Computed values

| Compound | Symmetry | System | Method | Remark | Result | measured |
|---|---|---|---|---|---|---|
| LiAgGa₂Te₄ | I4̄2m | - | r2SCAN | doubtful | mean electronic relative permittivity 8.333; long-wavelength refractive index (mean over directions) 2.887 | - |
| BaZrN₂ | I4̄2d | - | PBEsol | - | mean electronic relative permittivity 6.993; long-wavelength refractive index (mean over directions) 2.644; birefringence (extraordinary less ordinary index) -0.152 | - |
| InAl₄Sb₅ | Imm2 | +1.5% isotropic strain within the (001) plane | PBEsol | doubtful | mean electronic relative permittivity 13.05; long-wavelength refractive index (mean over directions) 3.612 | - |
| MgCd3Zn3Te7 | R3m | - | PBEsol | doubtful | mean electronic relative permittivity 8.533; long-wavelength refractive index (mean over directions) 2.921 | - |
| FrKCl₂ | R3̄m | - | PBEsol | - | mean electronic relative permittivity 2.553; long-wavelength refractive index (mean over directions) 1.598; birefringence (extraordinary less ordinary index) 0.006 | - |
| Ba₂CdC₃N₆ | C2/m | - | PBEsol | - | mean electronic relative permittivity 3.724; long-wavelength refractive index (mean over directions) 1.930 | - |
| 3R-YCuO₂ | - | +2% isotropic strain within the (112̄0) plane | AM05 | - | mean electronic relative permittivity 4.874; long-wavelength refractive index (mean over directions) 2.208 | - |
| ScRhZn4 | F-43m | - | LDA | doubtful | mean electronic relative permittivity 30.50; long-wavelength refractive index (mean over directions) 5.523 | - |
| barium metatantalate | C2/m | - | r2SCAN | - | mean electronic relative permittivity 3.658; long-wavelength refractive index (mean over directions) 1.913 | - |
| SnSe2 | Fdd2 | - | r2SCAN | - | mean electronic relative permittivity 6.258; long-wavelength refractive index (mean over directions) 2.502 | SnSe2 (P-3m1): electronic permittivity 10.7 (in the basal plane), refractive index 2.88 (at 589 nm, least principal value) |
| KSbTe₂ | R3m | - | AK13 | - | mean electronic relative permittivity 10.08; long-wavelength refractive index (mean over directions) 3.175 | - |
| K₂SeI₄ | I4/mmm | - | AK13 | - | mean electronic relative permittivity 3.598; long-wavelength refractive index (mean over directions) 1.897 | - |
| Cs₂MgI₄ | I4/mmm | - | r2SCAN | - | mean electronic relative permittivity 3.168; long-wavelength refractive index (mean over directions) 1.780; birefringence (extraordinary less ordinary index) -0.030 | - |
| Ca4AsP11 | P1 | +2% biaxial strain in the (100) plane | PBEsol | doubtful | mean electronic relative permittivity 12.05; long-wavelength refractive index (mean over directions) 3.472 | - |
| LuInSb2O8 | Cm | - | r²SCAN+D3(BJ)-ATM | - | mean electronic relative permittivity 3.633; long-wavelength refractive index (mean over directions) 1.906 | - |
| Cs₂Li₄LaAcAs₄ | C2/m | - | PBEsol | doubtful | mean electronic relative permittivity 9.226; long-wavelength refractive index (mean over directions) 3.038 | - |
| K3Cu2AgC6 | C2/m | - | r2SCAN | - | mean electronic relative permittivity 3.587; long-wavelength refractive index (mean over directions) 1.894 | - |
| orthorhombic BaSi2 | Pnma | -2% uniaxial strain along [010] | r2SCAN | doubtful | mean electronic relative permittivity 10.34; long-wavelength refractive index (mean over directions) 3.216 | - |
| BiSbTe3 | P2/m | - | AK13 | doubtful | mean electronic relative permittivity 25.08; long-wavelength refractive index (mean over directions) 5.008 | - |
| MgCd₃Se₃S | R3m | - | r2SCAN | - | mean electronic relative permittivity 5.564; long-wavelength refractive index (mean over directions) 2.359 | - |
| BaCaZnSe₃ | Cmcm | - | r2SCAN | - | mean electronic relative permittivity 5.403; long-wavelength refractive index (mean over directions) 2.325 | - |
| Cs5CuO2Te | P4/mmm | at 1.5 GPa | r2SCAN | doubtful | mean electronic relative permittivity 3.614; long-wavelength refractive index (mean over directions) 1.901 | - |
| BaMgTeSe | Pm | - | r²SCAN+D4 | - | mean electronic relative permittivity 6.051; long-wavelength refractive index (mean over directions) 2.460 | - |
| Cs₂Bi₂O₅ | P1 | - | r2SCAN | - | mean electronic relative permittivity 3.661; long-wavelength refractive index (mean over directions) 1.913 | - |